- BaI₄ [Cmcm]: hybrid DFT (HSE06) theoretical lowest direct bandgap 2.13 eV
- KBiS₂ [C2/c]: hybrid DFT (HSE06) theoretical lowest direct bandgap 2.24 eV [measured: KBiS2 (alloy, Fm-3m): band gap 1.23 eV (diffuse reflectance)]
- Ca6SiN2Se [Cmmm]: hybrid DFT (HSE06) theoretical lowest direct bandgap 0.94 eV, crystal density 2.87 g/cm3, ΔE vs. competing phases -8 meV atom⁻¹
- NaLu(SeO₄)₂ [C2/m]: hybrid DFT (HSE06) theoretical lowest direct bandgap 5.85 eV, crystal density 4.27 g/cm3, ΔE vs. competing phases 13 meV atom⁻¹
- TiSi₃Se₄S₄ [P-4]: hybrid DFT (HSE06) theoretical lowest direct bandgap 2.26 eV
- TlAg3TiSe4 [P-43m]: hybrid DFT (HSE06) theoretical lowest direct bandgap 2.69 eV
- SrCaSi [Pnma]: hybrid DFT (HSE06) theoretical lowest direct bandgap 0.86 eV, crystal density 2.84 g/cm3, ΔE vs. competing phases -19 meV atom⁻¹
- B2O3 [P42/mnm]: DFT (r2SCAN) theoretical lowest direct bandgap 6.95 eV
- Na2BeI4 [Fd-3m]: hybrid DFT (HSE06) theoretical lowest direct bandgap 3.99 eV, theoretical energy gap including spin-orbit interaction 3.62 eV
- CsSbO₂ [C2/c]: hybrid DFT (HSE06) theoretical lowest direct bandgap 3.47 eV
- RbNa₂Au₃Bi₂ [P-3m1]: hybrid DFT (HSE06) theoretical lowest direct bandgap 0.35 eV
- Y₆PtBr₁₀ [P-1]: hybrid DFT (HSE06) theoretical lowest direct bandgap 1.24 eV
- SrSnS₃ [Pnma]: hybrid DFT (HSE06) theoretical lowest direct bandgap 1.92 eV
- Be₂P₂S₆ [C2/m]: hybrid DFT (HSE06) theoretical lowest direct bandgap 3.08 eV
- PbTa₂O₆ [P-31m]: hybrid DFT (HSE06) theoretical lowest direct bandgap 4.50 eV, crystal density 8.38 g/cm3, ΔE vs. competing phases 14 meV atom⁻¹
- PtI2 [Pnma]: hybrid DFT (HSE06) theoretical lowest direct bandgap 2.18 eV
- TlCa2AsTe4 [Cm]: hybrid DFT (HSE06) theoretical lowest direct bandgap 1.17 eV, theoretical energy gap including spin-orbit interaction 0.85 eV
- K2MgF4 [I4/mmm]: hybrid DFT (HSE06) theoretical lowest direct bandgap 8.88 eV
- NaAgRe₂O₈ [I-4]: hybrid DFT (HSE06) theoretical lowest direct bandgap 3.91 eV
- SnGe [P6₃mc]: HSE06+D3 theoretical lowest direct bandgap 0.18 eV, theoretical energy gap including spin-orbit interaction 0.00 eV, crystal density 5.75 g/cm3, ΔE vs. competing phases 46 meV atom⁻¹
- vacancy-ordered double perovskite K₂HfCl₆: hybrid DFT (HSE06) theoretical lowest direct bandgap 5.33 eV
- α-SnO [P4/nmm]: hybrid DFT (HSE06) theoretical lowest direct bandgap 2.50 eV [measured: smallest direct gap 2.27 eV]
- (HF)₄(ClF) [P1]: hybrid DFT (HSE06) theoretical lowest direct bandgap 4.47 eV
- Sr₂AuTaO₆ [I4/m]: hybrid DFT (HSE06) theoretical lowest direct bandgap 2.22 eV